Simulation summary

formula  symmetry  system  functional  remark  electron affinity [eV]  lab value
rock-salt RbCl  Fm-3m  (001) surface, 6.7 Å film  LDA  -  1.62  RbCl (Fm-3m): electron affinity 0.5 eV (film, photoelectric yield with synchrotron radiation)
Ga₄TeSeS₂  -  neutral missing S atom (v(S)) (site 1 of 2) in a sheet, 32-atom simulation cell  HSE06  doubtful  4.37  -
GeS  -  neutral S vacancy in a sheet, 32-atom cell  HSE03  -  3.65  -
GaAl₂P₃  Imm2  (100) surface, 5.8 Å slab  GGA-PBEsol  -  5.21  -